DFT results

In experiments on ZrO2 (P21/c), the bulk modulus is 210 GPa (ZrO2 type, 7-coordinated). With vdW-DF3-opt2, we obtain for monoclinic ZrO2 a bulk modulus of 168 GPa.
Experimentally, Na3Si17 (Fd-3m) has a Debye temperature of 575 K (type-II clathrate, calorimetric, heat capacity). Calculations on type-II clathrate Na3Si17 with rev-vdW-DF2 yield a longitudinal sound velocity of 7.74 km s⁻¹, a transverse sound speed c_T of 4.45 km s⁻¹ and a Debye temperature θ_D of 541 K.
Calculations on YFe3 (R-3m) with LDA yield an average volume per atom of 14 Å3/atom.
With r²SCAN, we obtain for A15 PbNb3 an E_coh of 5.48 eV/atom.
In experiments on W10O29 (P2/m), a = 12.08, b = 3.782, c = 23.62 Å (polycrystal, powder X-ray diffraction, on the paper's own axes). Calculations on monoclinic W10O29 (P2/m) with PBE0 yield an a-axis lattice constant of 12.022 Å, a b lattice parameter of 3.763 Å, a lattice parameter c of 23.672 Å and an angle β between lattice vectors a and c of 94.18 deg.
In the lab, MnI2 (P-3m1) shows a = 4.16 Å. Calculations on CdI2-type MnI2 with LAK yield an a-axis lattice constant of 4.230 Å and a lattice parameter c of 7.000 Å.
In experiments on CuF2 (P21/c), the formation enthalpy is -542.7 kJ/mol (298 K). With PBEsol, we obtain for monoclinic CuF2 a formation energy from the elements of -1.5 eV/atom.
Measurements on NaSi3BO8 (P-1) find a bulk modulus of 68.7 GPa (triclinic feldspar, B ordered in T1o, high-pressure powder X-ray diffraction). Calculations on reedmergnerite (NaSi3BO8) with revPBE+D3 yield a bulk modulus of 72 GPa.
Experiment gives Rh2Y (Fd-3m) a formation enthalpy of -196.2 kJ/mol (powder, direct synthesis calorimetry at 1473 K). With LDA, we obtain for cubic Rh2Y (Fd-3m) a formation energy from the elements of -0.8 eV/atom.
Experimentally, LuPO4 (I41/amd) has a volume of 11.45 Å³/atom (diffraction). With RPBE, we obtain for zircon-type LuPO4 (I41/amd) an average volume per atom of 12 Å3/atom.
Calculations on monoclinic GdNO5H2 (P2_1) with BLYP yield a local spin moment on Gd of 6.84 μ_B.
As measured, SrCl2 (Fm-3m) has an electronic permittivity of 2.7 (fluorite, 80 K). Calculations on fluorite-type SrCl2 with HSE06+D3 yield a high-frequency dielectric constant of 2.78.
Measurements on ZnSeO3 (β) find a formation enthalpy of -652.7 kJ/mol (single crystal, 298.15 K, solution calorimetry). Calculations on orthorhombic ZnSeO3 (Pbca) with HSE06+D3 yield a formation energy from the elements of -1.1 eV/atom.
In the lab, Be4Si2O9H2 (Cmc21) shows a volume of 8.94 Å³/atom (diffraction). Calculations on bertrandite (Be4Si2O9H2) with vdW-DF3-opt2 yield an average volume per atom of 9 Å3/atom.
With optB88-vdW, we obtain for Bi2CdS4 (C2/m) a calculated direct gap E_g^dir of 1.43 eV.
Experimentally, Fe5Y3O12 (Ia-3d) has a static permittivity of 15.5 (298 K, at 10 GHz, microwave ferrite substrate). Calculations on yttrium iron garnet (Fe5Y3O12) with r2SCAN+D3, with HSE06's ε∞ yield a low-frequency dielectric constant of 17.
In the lab, In2Ag2GeSe6 (Cc) shows a band gap of 1.62 eV (100 K, optical absorption edge). With DD-r2SCANH with spin-orbit coupling, we obtain for monoclinic In2Ag2GeSe6 (Cc) (using the r2SCAN-rVV10 relaxed structure) a calculated band gap of 1.6 eV.
Experimentally, LiBr (Fm-3m) has an electronic permittivity of 3.2 (table mostly at 300 K). With r²SCAN, we obtain for rock-salt LiBr a high-frequency dielectric constant of 3.19.
As measured, ScPd (Pm-3m) has a = 3.283 Å (diffraction). Calculations on ScPd (Pm-3m) with r2SCANh yield an a-axis lattice constant of 3.291 Å.
As measured, BaLa2ZnO5 (I4/mcm) has a volume of 15.38 Å³/atom (diffraction). Calculations on BaLa2ZnO5 (I4/mcm) with r2SCAN+rVV10 yield an average volume per atom of 15 Å3/atom.
Calculations on rock-salt CaTe (Fm-3m) with AM05 yield an elastic stiffness c33 of 86.8 GPa, an elastic stiffness c44 of 18.6 GPa and an elastic stiffness c66 of 18.6 GPa.
Calculations on NbFeSb (F-43m) with PBEsol yield a G_iso of 87.4 GPa, an isotropic Young's modulus of 226 GPa, an isotropic transverse contraction ratio of 0.294, an elastic stiffness c11 of 341 GPa, an elastic stiffness c12 of 104 GPa and an elastic stiffness c13 of 104 GPa.
As measured, BiTeCl (P63mc) has a formation enthalpy of -165 kJ/mol (give or take 0.023, at 298 K, from vapour pressures). Calculations on BiTeCl (P63mc) with optB86b-vdW yield a formation energy from the elements of -0.7 eV/atom.
When FeKO2 (Pbca) is measured, the ordered moment is 3.91 μB (for Fe). Calculations on orthorhombic FeKO2 (Pbca) with optB88-vdW yield a local spin moment on Fe of 3.17 μ_B.
As measured, Cr2Ba3O8 (R-3m) has a = 5.757, c = 21.388 Å (diffraction). With LDA, we obtain for rhombohedral Cr2Ba3O8 (R-3m) an a-axis lattice constant of 5.600 Å and a lattice parameter c of 21.019 Å.
With LDA, we obtain for otavite (CdCO3) (R-3c) an elastic stiffness c33 of 113 GPa, an elastic stiffness c44 of 39.4 GPa and an elastic stiffness c66 of 49.4 GPa.
In experiments on ScAu (Pm-3m), a = 3.37 Å (diffraction). With HSE06, we obtain for ScAu (Pm-3m) an a-axis lattice constant of 3.391 Å.
Calculations on CdSb-type ZnAs with r²SCAN yield a calculated direct gap E_g^dir of 1.03 eV.
Calculations on cubic TiCu3LiS4 (P-43m) with rVV10 yield a formation energy from the elements of -0.9 eV/atom.
Experiment gives InTlTe2 (I4/mcm) a Debye temperature of 148 K (TlSe type). With rVV10, we obtain for TlSe-type InTlTe2 a longitudinal sound velocity of 2.48 km s⁻¹, a transverse sound speed c_T of 1.37 km s⁻¹ and a Debye temperature θ_D of 139 K.
When Re (P63/mmc) is measured, the bulk modulus is 360 GPa (hexagonal close-packed, ultrasonic). With PBE0, we obtain for hcp Re a bulk modulus of 410 GPa.
As measured, ScAg (Pm-3m) has a volume of 19.86 Å³/atom (diffraction). With PBE, we obtain for B2 ScAg (Pm-3m) an average volume per atom of 20 Å3/atom.